Simulation summary

crystal & symmetry & theory & energy of formation [eV/atom] & measured \\
\hline
β-Na2S2 & P63/mmc & RPBE & -0.80 & formation enthalpy -398 kJ/mol (powder, 298.15 K, experimental value quoted from the National Bureau of Standards tables) \\